## ordered In₀.₅Ga₀.₅P₀.₇₅Sb₀.₂₅ (Amm2), uniaxial [100] strain of -1.6%
GGA-PBE results
average volume per atom: 26 Å3/atom

## rutile MgF2 (P42/mnm)
PET-MAD-S 1.6+D3(BJ) (machine-learned potential) results
average volume per atom: 11 Å3/atom
expt.: volume = 10.87 Å³/atom (diffraction)

## VAu₄ (I4/m), under biaxial strain of +2.4% in the (110) plane
SevenNet-l3i5 (machine-learned potential) results
average volume per atom: 18 Å3/atom

## TaTi3Si4 (Pmmm), +3% biaxial strain in the (001) plane
PET-MAD-S 1.6 (machine-learned potential) results
average volume per atom: 15 Å3/atom

## SnFCl (P4/nmm)
r²SCAN results
average volume per atom: 20 Å3/atom
expt.: SnFCl (Pnma): volume = 22.59 Å³/atom (diffraction)

## stannite Cu₂ZnGeTe₄, under biaxial strain of +1.6% in the (001) plane
PET-OMat-S (machine-learned potential) results
average volume per atom: 28 Å3/atom

## Pb3HfTi2O9 (Cmmm)
SevenNet-l3i5 (machine-learned potential) results
average volume per atom: 13 Å3/atom

## ordered WS₁.₂₅Se₀.₇₅ (Cm), Cm ordering, 55% unlike pairs
GFN1-xTB (tight binding) results
average volume per atom: 18 Å3/atom

## Pt2SSe3 (Cm), +1.6% biaxial strain in the (100) plane
DFT-LDA results
average volume per atom: 19 Å3/atom

## Zr3CN2 (Immm), -2% uniaxial strain along [001]
CHGNet 0.3.0 (machine-learned potential) results
average volume per atom: 12 Å3/atom

## Tl₃AsSe₂S (Cm), under biaxial strain of +2.25% in the (001) plane
PET-OMat-S (machine-learned potential) results
average volume per atom: 32 Å3/atom

## CoNi₃Ge₂Si₂ (Pm), under biaxial strain of +3% in the (001) plane
PET-MAD-S 1.6 (machine-learned potential) results
average volume per atom: 13 Å3/atom